{"compound": "Mg2Ge3ZnO6", "space_group": "Pm", "method": "TPSSh", "optical absorption threshold at 10 per micron [eV]": 2.681, "optical reflectance for 589 nm light [%]": 16.69, "optical constant n at 589 nm": 2.381, "Im(ñ) at 589 nm": 0.000, "optical constant n at 193 nm": 2.362, "Im(ñ) at 193 nm": 0.918}
{"compound": "gold(III) chloride (AuCl3)", "space_group": "P2_1/c, No. 14", "system": "under biaxial strain of +1.5% in the (001) plane", "method": "rev-vdW-DF2", "optical absorption threshold at 10 per micron [eV]": 1.546, "optical reflectance for 589 nm light [%]": 26.89, "optical constant n at 589 nm": 2.184, "Im(ñ) at 589 nm": 1.346, "optical constant n at 193 nm": 2.011, "Im(ñ) at 193 nm": 0.250}
{"compound": "andalusite (Al2O5Si)", "system": "at 8 GPa", "method": "GW (G0W0 from HSE06)", "optical absorption threshold at 10 per micron [eV]": 10.18, "optical reflectance for 589 nm light [%]": 4.549, "optical constant n at 589 nm": 1.542, "Im(ñ) at 589 nm": 0.000, "optical constant n at 193 nm": 1.617, "Im(ñ) at 193 nm": 0.000, "experiment": "Al2O5Si (andalusite, Pnnm) at ambient pressure: refractive index 1.639 (at 589 nm, mean of principal indices)"}
{"compound": "AsS3Sn", "space_group": "C2/m, No. 12", "method": "rev-vdW-DF2", "optical absorption threshold at 10 per micron [eV]": 1.691, "optical reflectance for 589 nm light [%]": 41.28, "optical constant n at 589 nm": 4.111, "Im(ñ) at 193 nm": 1.962}
{"compound": "alpha-PbO2-type tin dioxide", "space_group": "Pbcn, No. 60", "system": "under biaxial strain of -1.5% in the (100) plane", "method": "SOGGA", "optical absorption threshold at 10 per micron [eV]": 3.530, "optical reflectance for 589 nm light [%]": 15.50, "optical constant n at 589 nm": 2.288, "Im(ñ) at 589 nm": 0.140, "optical constant n at 193 nm": 2.192, "Im(ñ) at 193 nm": 0.729, "experiment": "unstrained SnO2 (tetragonal, P42/mnm): refractive index 1.997 (293 K)"}
{"compound": "alpha-gallium(III) oxide", "space_group": "R-3c, No. 167", "method": "r2SCAN meta-GGA", "optical absorption threshold at 10 per micron [eV]": 4.824, "optical reflectance for 589 nm light [%]": 11.01, "optical constant n at 589 nm": 1.993, "Im(ñ) at 589 nm": 0.000, "optical constant n at 193 nm": 2.256, "Im(ñ) at 193 nm": 0.302, "experiment": "Ga2O3 (R-3c): refractive index 2.01 (film, 269 nm, at 633 nm, spectroscopic ellipsometry)"}
{"compound": "HfO10V2W", "space_group": "P4, No. 75", "system": "at 2.5 GPa", "method": "r2SCAN meta-GGA", "optical absorption threshold at 10 per micron [eV]": 3.420, "optical reflectance for 589 nm light [%]": 20.55, "optical constant n at 589 nm": 2.656, "Im(ñ) at 589 nm": 0.074, "optical constant n at 193 nm": 2.011, "Im(ñ) at 193 nm": 1.030}
{"compound": "Al3BNP3", "space_group": "Cm, No. 8", "system": "under biaxial strain of +2% in the (010) plane", "method": "mBEEF", "optical absorption threshold at 10 per micron [eV]": 2.899, "optical reflectance for 589 nm light [%]": 27.04, "optical constant n at 589 nm": 3.161, "Im(ñ) at 589 nm": 0.123, "optical constant n at 193 nm": 2.188, "Im(ñ) at 193 nm": 2.619}
{"compound": "Ca3In2O6", "space_group": "I4/mmm, No. 139", "system": "at 12 GPa", "method": "GGA-PBEsol", "optical absorption threshold at 10 per micron [eV]": 4.165, "optical reflectance for 589 nm light [%]": 15.05, "optical constant n at 589 nm": 2.267, "Im(ñ) at 589 nm": 0.012, "optical constant n at 193 nm": 2.495, "Im(ñ) at 193 nm": 1.207}
{"compound": "CaHfNb2O8", "space_group": "I-4m2, No. 119", "method": "HSE06 hybrid DFT", "optical absorption threshold at 10 per micron [eV]": 6.004, "optical reflectance for 589 nm light [%]": 10.83, "optical constant n at 589 nm": 1.981, "Im(ñ) at 589 nm": 0.000, "optical constant n at 193 nm": 2.809, "Im(ñ) at 193 nm": 0.408}
{"compound": "silver gallium oxide (AgGaO2)", "space_group": "Pna2_1, No. 33", "system": "under biaxial strain of -1% in the (100) plane", "method": "HSE06 hybrid DFT", "optical absorption threshold at 10 per micron [eV]": 3.628, "optical reflectance for 589 nm light [%]": 15.80, "optical constant n at 589 nm": 2.288, "Im(ñ) at 589 nm": 0.242, "optical constant n at 193 nm": 2.012, "Im(ñ) at 193 nm": 0.534}
{"compound": "KN2Ta", "space_group": "Fd-3m, No. 227", "method": "GGA-PBEsol", "optical absorption threshold at 10 per micron [eV]": 2.387, "optical reflectance for 589 nm light [%]": 26.33, "optical constant n at 589 nm": 3.105, "Im(ñ) at 589 nm": 0.084, "optical constant n at 193 nm": 2.082, "Im(ñ) at 193 nm": 0.840}